TiWN₂ (space group #166) by PBE -> lattice constant a 3.007 Å, lattice constant c 15.20 Å, density 10.88 g/cm³, mean distance to the nearest neighbour 2.132 Å, shortest distance from N to its first shell of neighbours 2.116 Å, longest distance from N to its first shell of neighbours 2.183 Å
LaPd2As2 (space group I4/mmm), -2% biaxial strain in the (001) plane by LDA -> lattice constant a 4.161 Å, lattice constant c 10.56 Å, density 9.113 g/cm³, mean distance to the nearest neighbour 2.639 Å, shortest distance from La to its first shell of neighbours 3.199 Å, longest distance from La to its first shell of neighbours 3.361 Å
TiReS₂Se₂ (space group #6), -2% biaxial strain in the (001) plane by PBE+D3(BJ) -> lattice constant a 5.713 Å, lattice constant b 3.111 Å, lattice constant c 12.39 Å, density 6.878 g/cm³, mean distance to the nearest neighbour 2.422 Å, shortest distance from Ti to its first shell of neighbours 2.365 Å
In₂GaP₃ (space group #44), -0.8% uniaxial strain along [001] by r2SCAN -> lattice constant a 4.067 Å, lattice constant b 12.22 Å, lattice constant c 5.724 Å, density 4.577 g/cm³, mean distance to the nearest neighbour 2.426 Å, shortest distance from Ga to its first shell of neighbours 2.359 Å
Cd5HgSe6 (space group Cm), -1.2% uniaxial strain along [100] by PBEsol -> lattice constant a 15.75 Å, lattice constant b 4.333 Å, lattice constant c 10.32 Å, density 6.048 g/cm³, mean distance to the nearest neighbour 2.636 Å, shortest distance from Se to its first shell of neighbours 2.632 Å
ordered W₀.₂₅Mo₀.₇₅ (space group #10), -1.5% biaxial strain in the (001) plane by PBEsol -> lattice constant a 2.680 Å, lattice constant b 4.372 Å, lattice constant c 5.267 Å, density 12.87 g/cm³, mean distance to the nearest neighbour 2.680 Å, shortest distance from W to its first shell of neighbours 2.680 Å
SnGa₄Se₇ (space group #7), -0.5% uniaxial strain along [001] by r2SCAN -> lattice constant a 7.647 Å, lattice constant b 6.752 Å, lattice constant c 13.08 Å, density 4.867 g/cm³, mean distance to the nearest neighbour 2.428 Å, shortest distance from Sn to its first shell of neighbours 2.775 Å; vs measured: SnGa4Se7 (Pc): a = 7.577, b = 6.666, c = 13.023 Å (293 K, X-ray diffraction, on the paper's own axes); unstrained SnGa4Se7 (monoclinic, Pc): density = 5.009 g/cm³ (single crystal, X-ray density)
3R β-indium(III) selenide by PBE+D3(BJ) -> lattice constant a 3.970 Å, lattice constant c 27.22 Å, density 6.255 g/cm³, mean distance to the nearest neighbour 2.716 Å, shortest distance from Se to its first shell of neighbours 2.659 Å, longest distance from Se to its first shell of neighbours 2.942 Å; vs measured: a = 4.05 Å (β, rhombohedral layered); In2Se3 (phase not stated): density = 5.7 g/cm³
SrAl₂TiO₆ (space group #44), -1% biaxial strain in the (010) plane by PBE -> lattice constant a 5.381 Å, lattice constant b 7.569 Å, lattice constant c 5.098 Å, density 4.566 g/cm³, mean distance to the nearest neighbour 1.919 Å, shortest distance from Sr to its first shell of neighbours 2.267 Å
Co₄InPb₄ (space group #69) by PBE -> lattice constant a 5.458 Å, lattice constant b 9.527 Å, lattice constant c 26.55 Å
Cr₄Ta₄Si₇ (space group #139) by PBE -> lattice constant a 12.98 Å, lattice constant c 4.909 Å
Co₄HfZrSi₄ (space group #123), +3.6% uniaxial strain along [110] by r2SCAN -> lattice constant a 3.768 Å, lattice constant c 9.452 Å, density 7.650 g/cm³, mean distance to the nearest neighbour 2.355 Å, shortest distance from Hf to its first shell of neighbours 2.857 Å, longest distance from Hf to its first shell of neighbours 3.007 Å